Computed values

crystal & symmetry & system & method & volume [Å^3/atom] & experimental value \\
\hline
Sr$_{3}$SiH$_{2}$ & #63 & - & DFT-r2SCAN & 25.3 & - \\
Zr8C4O & P-4m2 & - & DFT-PBEsol & 15.4 & - \\
CdPd2Zn & Fm-3m & - & optB88-vdW & 16.0 & - \\
C$_{20}$H$_{18}$ & #5 & - & r2SCAN+D3(BJ) & 8.7 & volume 9.16 Å³/atom (130 K, diffraction) \\
NiCu6 & C2/m & - & DFT-PBEsol & 11.1 & - \\
NbTi$_{5}$HfSc & #38 & - & MACE-MPA-0 (machine-learned potential) & 18.5 & - \\
SnBi4S7 & Cm & -1.5% uniaxial strain along [100] & DFT-PBEsol & 24.9 & - \\
ordered SnSe$_{0.6}$Te$_{0.4}$ & #12 & at p = 1.5 GPa & vdW-DF-C09 & 28.4 & - \\
Au$_{3}$Ni & #139 & - & PET-OMat-S (machine-learned potential) & 16.2 & - \\
KCdFBrCl & P1 & - & DFT-r2SCAN & 27.2 & - \\
Zr$_{2}$BiKO$_{6}$ & #146 & - & BEEF-vdW & 14.9 & - \\
MoTi$_{2}$Zr$_{2}$C$_{4}$ & #8 & (001) biaxial strain, ε = -1.5% & PET-MAD-S 1.6 (machine-learned potential) & 12.1 & - \\
Tl$_{2}$Zr & #141 & - & DFT-r2SCAN & 23.6 & - \\
Pd$_{2}$Co$_{3}$Fe$_{3}$ & #99 & - & EAM (force field) & 12.2 & - \\
CoNi2InSb & P3m1 & - & mBEEF & 15.1 & - \\
AlScYLaO$_{6}$ & #146 & (0001) biaxial strain, ε = -0.8% & DFT-PBEsol & 11.5 & - \\